Calculated properties

formula	space group	method	formation energy [eV/atom]	experiment
NaRhS2	R-3m, No. 166	r²SCAN	-0.93	-
rock-salt barium telluride	-	r2SCAN+rVV10	-2.11	formation enthalpy = -269.6 kJ/mol
La3Al5O12	Ia-3d, No. 230	r²SCAN	-3.47	-
W5Cu2Al13	I4/m, No. 87	r²SCAN	-0.21	-
MoO3	Pna21	r2SCAN+U	-1.90	MoO3 (Pnma): formation enthalpy = -180 kcal/mol
Au3BS3	P-3m1, No. 164	r2SCAN+rVV10	-0.09	-
MgPtSi6	R-3	r²SCAN	-0.17	-
CoMn2N3	Imm2	r²SCAN	-0.32	-
Co2MnSn	Fm-3m, No. 225	r²SCAN	-0.13	formation enthalpy = -62.41 kJ/mol (powder, 298 K, high-temperature direct synthesis calorimetry)
CuAg2Zn3	P-3m1, No. 164	r²SCAN	-0.02	-
thiogallate-type cadmium thioaluminate	-	r2SCAN+rVV10	-1.16	-
VMnRuRh	F-43m	r²SCAN	-0.37	-